Calculated properties

Compound & Symmetry & Case & Theory & Remark & Result & lab value \\
\hline
FeO & P42/mmc & on the lattice of CuO & MS-B86bl & - & near-Fermi-level density of states (DOS, window half-width ≈ 0.2 eV) 1.039 states/eV per atom; average Fermi velocity 1.749 10⁵ m/s; spin polarization ratio near the Fermi energy -45.74 %; largest on-site spin moment 3.017 μB & FeO (Fm-3m): ordered moment = 4.03 μB (for Fe, for the composition Fe₀.₉₉O, at 8 K, by neutron diffraction, on a powder) \\
Mo3Ge & P4/mmm & - & WC & - & near-Fermi-level density of states (DOS, window half-width ≈ 0.2 eV) 1.057 states/eV per atom; average Fermi velocity 3.825 10⁵ m/s & - \\
Mn-Co-Pd compound MnCo2Pd & P4mm, No. 99 & - & PBEsol & without LO-TO splitting & highest-frequency Γ mode without LO–TO splitting 267 cm⁻¹ & - \\
Ta-Ni-Ir compound TaNiIr2 & I-4m2, No. 119 & - & MACE-MPA-0 (machine-learned potential) & - & V/N 14.3 Å3/atom & - \\
CdO & Fm-3m & -2.25% biaxial strain in the (110) plane & PBEsol & - & V/N 12.6 Å3/atom & unstrained CdO (Fm-3m): volume = 12.94 Å³/atom (diffraction) \\
MgCd2Te3 (magnesium cadmium telluride) & Cmc2_1, No. 36 & -2.25% [001] uniaxial strain & DSH & - & calculated Eg^dir 2.597 eV & - \\
VHfSe2Te2 & P2/m, No. 10 & constrained to the HfZrSe2Te2 lattice & r2SCAN+D3(BJ) & - & calculated electronic band gap 0.00 eV & - \\
LiIO3 & P63 & at 10 GPa & RS-DDH & - & calculated Eg^dir 5.328 eV & - \\
ZnIn2SnO6 (zinc indium tin oxide) & R3, No. 146 & -1.2% [0001] uniaxial strain & PBEsol+D3 & - & V/N 12.0 Å3/atom & - \\
Ta-W-V compound Ta3W2V & P4/mmm, No. 123 & - & PBEsol & - & c33 345.0 GPa; c44 56.99 GPa; direction-averaged Drude plasma frequency 7.197 eV; basal-plane Drude plasma energy ħω_p 7.545 eV; ħω_p,c 6.445 eV; product of resistivity and electron mean free path, averaged over directions 5.785 10⁻¹⁶ Ω m² & - \\
SnNa2TeO6 & R3, No. 146 & - & r²SCAN & - & effective mass of electrons 0.42 m_e & - \\
Zr2PdN (zirconium palladium nitride) & R-3m, No. 166 & - & PBEsol & - & V/N 15.4 Å3/atom & - \\
Mo2Si (molybdenum silicide) & I4/mcm, No. 140 & - & HSE06 & - & ΔEf -0.30 eV atom⁻¹ & - \\
Au-Ag-In compound Au4AgIn & C2/m, No. 12 & - & r²SCAN & - & V/N 18.1 Å3/atom & - \\
ScGaAl2N4 (scandium gallium aluminum nitride) & Cmmm, No. 65 & -1.2% [100] uniaxial strain & PBEsol & - & V/N 9.3 Å3/atom & - \\
Al2In3NP4 & R3m, No. 160 & - & HSE06 & - & calculated Eg^dir 0.352 eV; harmonic mean of the directional hole effective masses 0.224 m_e & - \\
ScSnO2 (scandium tin oxide) & R-3m, No. 166 & constrained to the InSnO2 lattice & HSE06 & - & calculated electronic band gap 0.00 eV & - \\
Ca-Ag-Ga compound CaAg3Ga2 & Cmmm, No. 65 & +2% (001) biaxial strain & r²SCAN & without LO-TO splitting & highest-frequency Γ mode without LO–TO splitting 205 cm⁻¹ & - \\
CdSiTeO6 & P312, No. 149 & - & PBEsol & - & lowest zone-centre optic mode frequency (negative when imaginary) 130.0 cm⁻¹; mean electronic dielectric constant ε∞ 4.018; static refractive index n(0) averaged over directions 2.004; extraordinary minus ordinary refractive index -0.154 & - \\
Mn-In compound MnIn4 & Im-3m, No. 229 & - & r²SCAN & - & ΔEf -0.04 eV atom⁻¹ & - \\
Mg4SeTe3 & I-42m, No. 121 & +1.6% (001) biaxial strain & PET-OMat-S+D3(BJ) (machine-learned potential) & - & total energy per atom referenced to zero strain 1.345 meV per atom; average in-plane stress (tensile positive) 0.435 GPa & - \\
alpha-silicon nitride & - & +4.5% equibiaxial strain in (11-20), other strain components zero & PET-OMat-S (machine-learned potential) & - & total energy per atom referenced to zero strain 66.29 meV per atom; average in-plane stress (tensile positive) 20.30 GPa & - \\
Sb2Se3 & P21/m & - & MACE-MPA-0 (machine-learned potential) & doubtful: it relaxed to a cell whose proportions differ from the given one's by over 8% & ΔEf -0.25 eV atom⁻¹ & Sb2Se3 (orthorhombic, Pnma): formation enthalpy = -127.6 kJ/mol, or -0.2645 eV/atom (298 K) \\
Zr4RhGe (zirconium rhodium germanide) & I422, No. 97 & - & HSE06 & - & V/N 19.7 Å3/atom & - \\